Q: What does PBE+rVV10L give for a (010)-cut slab of ScIn$_2$AlN$_4$ (about 8 Å thick (on the ordered crystal's own axes), with Sb for the outermost N)?
A: The theoretical minimum direct band gap is 0.909 eV.

Task: estimate the PET-OMat-S (machine-learned potential) result for a (11$\bar{2}$0)-oriented CoAg surface (No. 187) (9.3 Å film).
Answer: specific surface energy 0.81 J/m2

Task: estimate the PBE result for neutral Vac$_{\mathrm{O}}$ (site 2 of 3) in ordered Sn$_{0.75}$Ge$_{0.25}$O$_2$ (No. 71) (24-atom cell, from the pure elements).
Answer: energy of formation 3.55 eV

Q: What does r2SCAN give for Zr substituting for Ti (6-fold site) in Ti3W3Al2C4 (P-3m1) (16.7% Zr)?
A: The N(E) within ~0.4 eV of E$_F$ is 0.391 states/eV per atom.

Task: estimate the PBEsol result for a (110)-oriented eta-AuSn$_4$ surface (No. 68) (5.7 Å film).
Answer: specific surface energy 0.48 J/m2

Task: estimate the PBEsol result for C substituting for N (site 1 of 3) in SrSi6N8 (Imm2) (6.25% C).
Answer: theoretical widest DOS gap near the Fermi level E$_F$ 1.865 eV and theoretical energy of the lowest unoccupied state relative to the highest occupied state 0.587 eV
Experimentally, undoped SrSi6N8 (Imm2) has a band gap of 3.6 eV (powder, diffuse reflectance edge).

Task: estimate the PBE result for AlInNAs (No. 156).
Answer: unit-cell edge length a 3.805 Å, length of lattice vector c 6.187 Å, ρ 4.939 g/cc, ⟨d$_{NN}$⟩ 2.118 Å, mean Al NN distance 1.884 Å and mean In NN distance 2.290 Å

Task: estimate the r2SCAN result for the (001) surface of orthorhombic BaI2 (Pnma) (5.3 Å film) (remark: doubtful: it includes the strain energy of another functional's geometry).
Answer: specific surface energy 0.07 J/m2

Q: What does LDA give for a 2D form of ordered MoS$_{1.5}$Se$_{0.5}$ (remark: doubtful)?
A: The electron affinity (EA) is 4.02 eV.

Q: What does PET-OMAD-S+D3(BJ) (machine-learned potential) give for MgZn3S2Se2 (P3m1)?
A: The average volume per atom is 20.9 Å3/atom.

Task: estimate the LDA result for the (110) surface of rock-salt PbSe (Fm-3m) (6.4 Å film).
Answer: ⟨d$_{NN}$⟩ 2.947 Å, separation of the film's two opposite outermost atomic planes 4.088 Å and separation of the closest pair of atoms 2.940 Å

Q: What does LDA give for Ti$_{\mathrm{Bi}}$ in BiSbTe$_3$ (No. 160) (1 in 7)?
A: The total spin magnetic moment of the cell is 0.931 μ_B and the largest single-site spin moment (m$_{max}$) is 0.845 μ_B.

Task: estimate the PET-OMAD-S+D3(BJ) (machine-learned potential) result for Bi$_2$Sb$_2$Se$_3$Te$_3$ (No. 8).
Answer: ΔH$_f$ -0.24 eV atom⁻¹

Task: estimate the CHGNet 0.3.0 (machine-learned potential) result for the (001) surface of NbPS (Immm) (12.0 Å film).
Answer: specific surface energy 0.96 J/m2

Task: estimate the r2SCAN result for a (11-20) film of TaNbC (about 9 Å thick, with W for the outermost Ta).
Answer: electron work function 3.72 eV

Q: What does PBE give for ordered Mg$_{0.5}$Cd$_{0.5}$O (No. 123) (remark: doubtful: it includes the strain energy of another functional's geometry)?
A: The mixing enthalpy with respect to Fm$\bar{3}$m MgO and Fm$\bar{3}$m CdO is 140.2 meV/atom.